Calculated properties

orthorhombic TiSn₂O₆ in Pbcn (non-spin-polarized) was studied in r²SCAN, where its rigidity modulus equals 95.2 GPa and its modulus of elasticity in tension equals 248 GPa.

When Cu2ZnSiTe4 (I-42m) is measured, the band gap is 1.47 eV (tetragonal). stannite-type Cu₂ZnSiTe₄ was studied in r²SCAN, where its calculated band gap Eg equals 0.49 eV.

orthorhombic TiW₃ in Immm was studied in r²SCAN, where its atomic volume equals 15.8 Å³ per atom.

Within r²SCAN, Co3ZnN in Pm-3m is found to have an incompressibility of 218 GPa.

ZnBeO2 in Pmc21 was studied in r²SCAN, where its incompressibility equals 179 GPa.

Within HSE06, monoclinic N₂H₂O₂ in C2/c is found to have a calculated band gap Eg of 5.16 eV.

BaLa2Ta2N6 in I4/mmm was studied in r²SCAN, where its E_f equals -1.49 eV atom⁻¹.

Ca2CoRu3Ge4 in P-4m2 was studied in r²SCAN, where its incompressibility equals 107 GPa.

The (010) facet of orthorhombic silicon monotelluride (SiTe) in Cmc2₁ was studied in r²SCAN, where its VBM depth below vacuum equals 4.68 eV.

Experiment gives MgSiAs2 (I-42d) a band gap of 1.83 eV. chalcopyrite MgSiAs2 in I-42d was studied in DD-r2SCANH with spin-orbit coupling, where its calculated band gap Eg equals 1.96 eV.

When CoFe2O4 (Fd-3m) is measured, the density is 5.29 g/cm³ (spinel, X-ray density). Within HSE06, spinel CoFe2O4 in Fd-3m is found to have a calculated minimum vertical gap between the valence and conduction bands of 2.45 eV, a crystal density of 5.20 g cm⁻³ and an energy relative to the most stable decomposition products of 9 meV atom⁻¹.

Within r2SCAN+rVV10, orthorhombic RaSbO₂Br in Cmcm is found to have a net magnetization of 0.00 μB per atom.

the hexagonal SrAuP(101̄1) surface in P6₃/mmc was studied in r2SCAN+rVV10, where its specific surface energy equals 1.01 J m-2.

orthorhombic nickel(II) arsenate (Ni₃(AsO₄)₂) in Cmce was studied in r2SCAN+U (remark: the magnetic order is undecided), where its net magnetization equals 0.15 μB per atom.

Within r²SCAN, cubic Sc₃ZnC in Pm3̄m is found to have an E_f of -0.52 eV atom⁻¹.

Ti8O13 in R-3 was studied in r²SCAN, where its net magnetization equals 0.00 μB per atom.